With r2SCAN+rVV10 with HSE06 band edges, we obtain for the TeO2 (110)/SrCl2 (110) interface a valence band lineup (TeO2 measured from SrCl2) of 0.51 eV and a conduction band lineup (TeO2 measured from SrCl2) of -2.01 eV.
Calculations on CrTaO4 (C2/m) with r2SCAN + spin-orbit coupling yield an anisotropy constant K of 0.18 MJ/m³ and a MAE of 0.084 meV per magnetic atom.
Calculations on MnFePt2 (P4/mmm) with r2SCAN + spin-orbit coupling yield an orbital magnetic moment of manganese with spins along c of 0.028 μB, an orbital magnetic moment of iron with spins along c of 0.069 μB, an orbital magnetic moment of platinum with spins along c of 0.048 μB, a Mn orbital magnetic moment (spin quantization axis along a) of 0.024 μB, a Fe orbital magnetic moment (spin quantization axis along a) of 0.048 μB and a Pt orbital magnetic moment (spin quantization axis along a) of 0.053 μB.
With r2SCAN+rVV10, we obtain for MgGa2SnAs4 (I-42m) a one-dimensional rms displacement of Mg atoms at 0 K of 0.059 angstrom, a one-dimensional rms displacement of Ga atoms at 0 K of 0.045 angstrom, a one-dimensional rms displacement of Sn atoms at 0 K of 0.039 angstrom and a one-dimensional rms displacement of As atoms at 0 K of 0.042 angstrom.
With r2SCAN + spin-orbit coupling, we obtain for CaMnCoSi2 (I-4m2) an anisotropy constant K of 0.72 MJ/m³, a MAE of 0.18 meV per magnetic atom, an anisotropy field of 5.0 T, a magnetic hardness parameter κ of 2.63 and a theoretical maximum energy product of 26 kJ/m³.
Calculations on Cu2HgSnSeS3 (Cm) with r2SCAN meta-GGA yield a one-dimensional rms displacement of Cu atoms at 0 K of 0.055 angstrom, a one-dimensional rms displacement of Hg atoms at 0 K of 0.044 angstrom, a one-dimensional rms displacement of Sn atoms at 0 K of 0.039 angstrom, a one-dimensional rms displacement of Se atoms at 0 K of 0.043 angstrom and a one-dimensional rms displacement of S atoms at 0 K of 0.052 angstrom.
Calculations on MnInO3 (P-1) with r2SCAN + spin-orbit coupling yield an orbital moment per Mn atom for M ∥ [−0.80 1 −0.52] of -0.022 μB and an orbital moment per Mn atom for M ∥ [−0.26 −0.01 1] of -0.003 μB.
With r2SCAN + spin-orbit coupling, we obtain for Co2NiGe (I4/mmm) an anisotropy constant K of -0.096 MJ/m³ and a MAE of -0.0091 meV per magnetic atom.
With HSE06 + spin-orbit coupling, we obtain for electrons in CaCl2-type CaBr2 (Pnnm) a 600 K Seebeck coefficient when doped to 1e+18 carriers per cubic centimeter of -591 μV K⁻¹, a 600 K Seebeck coefficient when doped to 1e+19 carriers per cubic centimeter of -395 μV K⁻¹, a 600 K Seebeck coefficient when doped to 1e+20 carriers per cubic centimeter of -210 μV K⁻¹ and a 600 K Seebeck coefficient when doped to 1e+21 carriers per cubic centimeter of -96 μV K⁻¹.
With evGW0, we obtain for defect pyrochlore AgSbO3 (geometry optimized with r2SCAN) a calculated energy band gap of 3.1 eV. In the lab, it shows a band gap of 2.3 eV (powder, spectroscopic ellipsometry).
With r2SCAN+rVV10, we obtain for the NbAs (001)/BaHCl (001) interface (remark: this method failed a lab check: work of separation) a work of separation of 0.28 J m⁻².
Calculations on Ca2VN3 (C2/c) with GW (G0W0 from r2SCAN) yield a calculated energy band gap of 2.7 eV.